First-principles data

| Crystal | Symmetry | Theory | Result | expt. |
|---|---|---|---|---|
| Cu2AgCl4 | P-42m, no. 111 | AM05 | lowest optical phonon at the zone centre (negative if imaginary) 38.71 cm⁻¹ | - |
| alpha-cristobalite silica | P4_12_12, no. 92 | PBEsol | lowest optical phonon at the zone centre (negative if imaginary) 43.92 cm⁻¹; mean electronic relative permittivity 2.252; long-wavelength refractive index (mean over directions) 1.501; birefringence (extraordinary less ordinary index) -0.004 | electronic permittivity = 2.211 (in the basal plane), refractive index = 1.487 (low-cristobalite, at 589 nm, 298 K, synthetic, mean index, white light, immersion), size of the birefringence = 0.003 (β-cristobalite (low), at 589 nm) |
| Cu2BeI4 | I-42m, no. 121 | PBEsol | lowest optical phonon at the zone centre (negative if imaginary) 51.18 cm⁻¹; mean electronic relative permittivity 5.472; long-wavelength refractive index (mean over directions) 2.339; birefringence (extraordinary less ordinary index) -0.006 | - |
| Ti6RuCu | I4/mmm | PET-MAD-S 1.6 (machine-learned potential) | lowest optical phonon at the zone centre (negative if imaginary) 120.0 cm⁻¹ | - |